DFT results

formula	symmetry	method	cell volume per atom [Å^3/atom]	measured
LaBiSe	P4/nmm	rev-vdW-DF2	29.3	-
FePTe	P2$_{1}$/c	DFT (r2SCAN)	16.6	-
CsCuMgSe$_{2}$	I$\bar{4}$m2	hybrid DFT (HSE06)	26.8	-
Cs$_{2}$SiAs$_{2}$	Ibam	r2SCAN+rVV10	35.0	volume = 35.06 Å³/atom (diffraction)
PbPd$_{2}$Te$_{6}$	P$\bar{3}$m1	DFT (r2SCAN)	27.5	-
calcium squarate	C2/m	DFT (r2SCAN)	13.2	-
YAuO$_{2}$	R$\bar{3}$m	r2SCAN+rVV10	16.3	-
dysprosium borate	R$\bar{3}$c	DFT (r2SCAN)	11.8	-